First-principles data

EAM (force field) gives the (110) surface of FeCu3 (P4/mmm) (7.2 Å film) a surface energy of 1.55 J/m2.
PBEsol gives a (110)-oriented surface of L10 MnGa (No. 123) (slab thickness = 5.7 Å) a mean distance to the nearest neighbour of 2.604 Å, a distance between the film's outermost nuclei of 4.110 Å and a shortest distance between two atoms of 2.595 Å.
As measured, KTaO3 (Pm-3m) has a volume of 12.69 Å³/atom (298 K, diffraction). PBEsol gives KTaO3 (No. 160) a volume of 12.6 Å³/atom.
PBE predicts that a S dopant on a N site (SN) (site 2 of 4) in MgZnSi2N4 (No. 4) (1-in-16 replacement) has a lattice constant a of 5.409 Å, a lattice constant b of 5.137 Å, a lattice constant c of 6.474 Å, a mean distance from the doped site to its 2 nearest neighbours of 2.220 Å and a change in volume per atom of 5.053 %.
r2SCAN gives a neutral P vacancy (site 2 of 5) in Al6P5As (P3m1) (36-atom cell) (remark: doubtful) a net spin moment of the cell of 1 μB.
LDA gives Co2Pd (No. 187) a density of states within about 0.4 eV of the Fermi level of 1.081 states/eV per atom, a spin polarisation near the Fermi level of -59.97 % and a largest spin moment on one atom of 1.859 μB.
PBE gives the (001) surface of NaBiSe2 (Fd-3m) (9.1 Å film) an ionization energy of 4.83 eV.
r2SCAN gives half-Heusler TiPtGe (No. 216) (remark: doubtful) a static permittivity of 22.5.
HSE06 gives a Zn dopant on an In site (ZnIn) in a sheet of InGaSe2 (1-in-9 replacement) a calculated widest gap near the Fermi level of 1.281 eV, a calculated gap between filled and empty levels of 0.466 eV and a largest spin moment on one atom of 0.145 μB.
LDA gives a sheet of 3R-NbS2 (No. 160) (1L nanosheet) a work function of 6.31 eV.
PBEsol predicts that a (111) film of CeSn3 (about 8 Å thick, with lanthanum in place of the outermost cerium) has a net moment of 0.07 μB/atom.
MACE-MPA-0 (machine-learned potential) gives the neutral Ag vacancy (VAg) in Na3Ag2Cl5 (No. 71) (30-atom cell, chemical potentials of the pure elements) a defect formation energy of 0.36 eV.
r2SCAN gives LuThAl6 (No. 187) a bulk modulus of 84 GPa.
RPBE predicts that a (010)-oriented surface of Os2P2NCl (No. 7) (slab thickness = 5.6 Å) has an electron affinity of 4.54 eV.
PBE gives Ga2Al2N3P (No. 8) (remark: doubtful) a density of states within about 0.4 eV of the Fermi level of 0.030 states/eV per atom.
optB86b-vdW predicts that Sr2Cu3O4Br2 (No. 139) (remark: doubtful) has a density of states within about 0.4 eV of the Fermi level of 0.244 states/eV per atom and a largest spin moment on one atom of 0.483 μB.